Simulation summary

crystal, space group, case, theory, mean atomic volume [Å^3/atom], expt.
K3TlBr4, #221, -, r2SCAN+rVV10, 35.2, -
K2CoH5, #107, -, DFT (r2SCAN), 15.3, -
Na4SrSI4, #129, -, DFT (r2SCAN), 32.0, -
Ti3V2B4C3, #164, -, DFT-PBE, 9.0, -
NiCrReO6, P-421m, -, r2SCAN+U, 10.4, -
FeF2, P-31m, -, r2SCAN+U+rVV10, 11.9, FeF2 (P42/mnm): volume = 12.16 Å³/atom (diffraction)
MnSnWO6, #102, -, r2SCAN+U, 11.8, -
NaLu5S8, #12, -, DFT (r2SCAN), 23.3, -
NaSrFeIrO6, #146, -, r2SCAN+U, 13.0, -
HfRhGe, #189, -, DFT-PBEsol, 16.0, -
AgMnCrTe4, #74, -, DFT-PBE, 27.3, -
RuBe2, #189, -, DFT-PBE, 10.6, -
Lu2ZnHfO6, #4, -, r2SCANh, 12.3, -
La2Ni9B6, #166, -, DFT-PBE, 12.0, -
M'-YTaO4, P2/c, -, r2SCANh, 12.2, volume = 12.22 Å³/atom (diffraction)
CsReF4, I4/mcm, -, r2SCAN+rVV10, 19.8, -
Sc3Pt3AlSi2, P-62m, -, DFT (r2SCAN), 16.5, -
CuMnF4, Pc, -, r2SCAN+U, 12.2, -
Th12Co6Zn, #204, -, DFT (r2SCAN), 25.4, -
KPbSb, #186, -, hybrid DFT (HSE06), 38.7, -
Tl2O, R-3m, -, r2SCANh, 24.0, volume = 22.51 Å³/atom (diffraction)
ThNBr, #129, non-spin-polarized, DFT (r2SCAN), 22.5, -
Zr14Nb2Fe3, #191, -, DFT (r2SCAN), 20.7, -
KAgZnTe2, I-4m2, -, r2SCAN+rVV10, 28.6, -
RbSc(CO3)2, #166, non-spin-polarized, DFT (r2SCAN), 13.4, -
RbMgSb, #129, -, DFT (r2SCAN), 34.2, -
CsZnSb2, #129, -, DFT-PBE, 35.5, -
NaNbO3, #33, -, DFT (r2SCAN), 11.8, NaNbO3 (Pbcm): volume = 11.89 Å³/atom (diffraction)
Ba2CdPb, Fm-3m, -, DFT (r2SCAN), 38.7, -
V3Ga, #225, -, DFT-PBE, 13.9, -
Li3FeO4, P2/c, -, r2SCAN+U, 8.2, -
Ho3AsS6, #146, -, r2SCAN+rVV10, 23.5, -